DFT results

| compound | symmetry | case | theory | result | measured |
|---|---|---|---|---|---|
| PuRh$_3$ | Pm-3m | - | DFT-r2SCAN | unit-cell edge length a 3.969 angstrom; density ρ 14.68 g cm⁻³; average nearest-neighbor distance ⟨d$_{NN}$⟩ 2.807 angstrom; shortest Pu–neighbor distance in the first coordination shell 2.807 angstrom; first-shell Pu bond distance (max.) 2.807 angstrom | a = 4.01 Å (AuCu3 type, polycrystal, 298 K, X-ray powder diffraction) |
| Hf$_3$Ti$_2$Se$_9$Te | P3m1 | external pressure of 3 GPa | rev-vdW-DF2 | unit-cell edge length a 3.620 angstrom; c lattice constant 29.61 angstrom; density ρ 7.261 g cm⁻³; average nearest-neighbor distance ⟨d$_{NN}$⟩ 2.619 angstrom; shortest Ti–neighbor distance in the first coordination shell 2.527 angstrom; first-shell Ti bond distance (max.) 2.771 angstrom | - |
| Mg$_3$La$_3$Pt$_2$Pd | P-62m | - | DFT-r2SCAN | unit-cell edge length a 7.702 angstrom; c lattice constant 4.140 angstrom; density ρ 7.700 g cm⁻³; average nearest-neighbor distance ⟨d$_{NN}$⟩ 2.926 angstrom | - |
| ZrAu3 | Pmmn | +3% biaxial strain in the (010) plane | DFT-r2SCAN | unit-cell edge length a 4.986 angstrom; lattice constant b 5.929 angstrom; c lattice constant 5.063 angstrom; density ρ 15.14 g cm⁻³; average nearest-neighbor distance ⟨d$_{NN}$⟩ 2.907 angstrom; shortest Au–neighbor distance in the first coordination shell 2.903 angstrom | ZrAu3 (Pmmn): a = 4.802 Å (polycrystal, X-ray Rietveld refinement, on the paper's own axes) |
| Hf$_2$TaS$_2$Se$_4$ | P3m1 | - | r2SCAN+rVV10 | unit-cell edge length a 3.625 angstrom; c lattice constant 18.34 angstrom; density ρ 7.300 g cm⁻³; average nearest-neighbor distance ⟨d$_{NN}$⟩ 2.586 angstrom; shortest S–neighbor distance in the first coordination shell 2.510 angstrom; first-shell S bond distance (max.) 2.525 angstrom | - |
| Ba$_2$SrFeO$_6$ | Fm-3m | - | DFT-r2SCAN | unit-cell edge length a 8.427 angstrom; density ρ 5.707 g cm⁻³; average nearest-neighbor distance ⟨d$_{NN}$⟩ 2.125 angstrom | - |
| MgHg$_4$S$_5$ | P3m1 | P3m1 configuration, 20% heteroatomic pairs | DFT-HSE06 | unit-cell edge length a 4.164 angstrom; c lattice constant 33.83 angstrom; density ρ 6.454 g cm⁻³; average nearest-neighbor distance ⟨d$_{NN}$⟩ 2.532 angstrom | - |
| CS2 | Cmce | -2.4% biaxial strain in the (001) plane | HSE06+D3 | unit-cell edge length a 6.475 angstrom; lattice constant b 5.439 angstrom; density ρ 1.445 g cm⁻³; average nearest-neighbor distance ⟨d$_{NN}$⟩ 1.542 angstrom; shortest C–neighbor distance in the first coordination shell 1.542 angstrom; first-shell C bond distance (max.) 1.542 angstrom | CS2 (Cmce): a = 6.344, b = 5.524, c = 8.997 Å (single crystal, 143 K, single-crystal X-ray diffraction, on the paper's own axes); unstrained CS2 (Cmce): density = 1.554 g/cm³ |